Calculated properties

CuCdAlS3 (Cm, #8)
functional: HSE06
theoretical minimum direct band gap: 1.971 eV

Ca3Bi2 (calcium bismuthide) (P-3m1, #164)
functional: HSE12s
remark: doubtful: it relaxed to a cell whose proportions differ from the given one's by over 8%
theoretical minimum direct band gap: 1.036 eV

GaAl2N3 (Imm2, #44), 5 GPa
functional: PBEsol+D3(BJ)
theoretical minimum direct band gap: 3.329 eV
measured: GaAl2N3 (alloy, P63mc): band gap 4.87 eV (film, optical transmittance and reflectance)

cooperite (platinum(II) sulfide), +2.25% shear deformation between [110] and [001]
functional: LAK
theoretical minimum direct band gap: 0.911 eV
measured: unstrained PtS (P42/mmc): optical gap 0.8 eV (300 K, direct)

FrPtH (Cmcm, #63)
functional: r2SCAN+rVV10
theoretical minimum direct band gap: 0.669 eV

C6N4 (P21/c), at 1 GPa
functional: HSE06+D3(BJ)
theoretical minimum direct band gap: 3.087 eV

LuFCl2 (C2/c), at 4 GPa
functional: PBEsol
theoretical minimum direct band gap: 4.808 eV

PbBi2S4 (R-3m, #166), in the unit cell of CaBi2S4
functional: r2SCAN+rVV10
theoretical minimum direct band gap: 0.962 eV

CaAl2O4 (P21/m), -1.2% uniaxial strain along [100]
functional: HSE06
theoretical minimum direct band gap: 6.891 eV

Ga3SnCN3 (Pm, #6)
functional: DD-r2SCANH
theoretical minimum direct band gap: 2.042 eV

Sr2SiO4 (I4/mmm)
functional: LDA
theoretical minimum direct band gap: 4.474 eV

BaO (barium oxide) (F-43m, #216)
functional: evGW0@PBEsol
theoretical minimum direct band gap: 4.979 eV
measured: BaO (NaCl type, Fm-3m): smallest direct gap 3.98 eV (single crystal, 2 K, direct gap at X point)

Na5CuO4 (C2/m, #12)
functional: evGW@r2SCAN
theoretical minimum direct band gap: 3.900 eV

CdSbBr (P21/m, #11), in the unit cell of CdSbI
functional: HSE06+D3(BJ)
theoretical minimum direct band gap: 0.734 eV

RbLiZrF6 (P312, #149)
functional: SCAN
theoretical minimum direct band gap: 7.857 eV

In3NbO4 (Imm2, #44)
functional: r2SCAN
theoretical minimum direct band gap: 2.124 eV